First-principles data

Ag4Au2TaNbS8 (P-4m2) | SevenNet-0+D3(BJ) (machine-learned potential) (remark: without LO-TO splitting) | highest zone-center phonon frequency: 362 cm-1
AlGa2NP2 (I-4m2), +3% uniaxial strain along [001] | PET-OMAD-S+D3(BJ) (machine-learned potential) | mean lattice thermal conductivity at 300 K: 27.29 W/(m K) | lattice thermal conductivity across the c axis at 300 K: 29.96 W/(m K) | mean lattice thermal conductivity at 300 K with a single isotope of each element: 27.86 W/(m K)
YClIBr (C2) | LDA | volume: 34.3 Å³/atom
Al3GaP3Sb (Amm2) | BEEF-vdW | formation energy: -0.43 eV/atom
In2AlN2P (P3m1) | optB88-vdW | density of states within about 0.4 eV of the Fermi level: 0.063 states/eV per atom
Nb3Ir2NiZnAl2 (Amm2) | r2SCAN | volume: 15.1 Å³/atom
Hg2AgBSe4 (I-4), -1.6% biaxial strain in the (001) plane | r2SCAN | strain normal to the (001) plane: 2.177 %
MoGaAs (P4/nmm) | LDA | volume: 15.2 Å³/atom
Mg2Cu4SiGeS8 (Pm) | PBEsol | volume: 18.6 Å³/atom
GaAlIn2Te4 (I-42m) | MACE-MPA-0 (machine-learned potential) (remark: without LO-TO splitting) | highest zone-center phonon frequency: 291 cm-1
Ga2InPAs2 (I-4m2) | PET-OMat-S (machine-learned potential) | shear modulus (Hill average): 33.68 GPa | Young's modulus (Hill average): 85.01 GPa | elastic constant C11: 109.9 GPa | elastic constant C12: 23.34 GPa | elastic constant C13: 44.51 GPa | elastic constant C33: 91.63 GPa
CaNaP (P-62m) | PBEsol | volume: 22.2 Å³/atom
ReMo3Se8 (P-6m2) | HSE06+D3(BJ) (remark: without LO-TO splitting) | highest zone-center phonon frequency: 377 cm-1
Be2Cd2MgTe5 (I-4m2) | PBEsol | lowest optical phonon at the zone centre (negative if imaginary): 29.35 cm⁻¹ | mean electronic relative permittivity: 7.650 | long-wavelength refractive index (mean over directions): 2.766
Al4SiC4 (P63mc), +0.75% biaxial strain in the (0001) plane | PET-OMAD-S (machine-learned potential) | volume: 11.4 Å³/atom; vs expt.: unstrained Al4SiC4 (P63mc): volume = 11.20 Å³/atom (298 K, diffraction)
Ba3AsCl3 (Pm-3m), on the lattice of Sr3AsCl3 | LDA | calculated band gap: 0.00 eV
BaCaO2 (P63/mmc) | PBEsol | bulk modulus: 92 GPa
RbBaCO3F (P-6m2) | r2SCAN+D3(BJ) (remark: doubtful) | hole mass (harmonic mean over directions): 5.491 m_e
PbCd4S4Se (R3m), on the lattice of Cd4HgS4Se | r2SCAN | lowest optical phonon at the zone centre (negative if imaginary): -29.53 cm⁻¹
AgPdY2 (P4/mmm), -2% biaxial strain in the (110) plane | HSE06 (remark: doubtful) | density of states within about 0.2 eV of the Fermi level: 0.568 states/eV per atom | mean Fermi velocity: 6.581 10⁵ m/s
WNbZr (Imma) | PBEsol | density of states within about 0.4 eV of the Fermi level: 1.055 states/eV per atom
MgZn4SSe4 (I-4m2), -1% uniaxial strain along [001] | HSE06 | calculated band gap: 2.70 eV
CdZn2BeTe4 (P-42m) | r2SCAN | lowest optical phonon at the zone centre (negative if imaginary): 49.00 cm⁻¹
ZrHf2Mg2 (I4/mmm) | rev-vdW-DF2 (remark: doubtful: it includes the strain energy of another functional's geometry) | formation energy: 0.03 eV/atom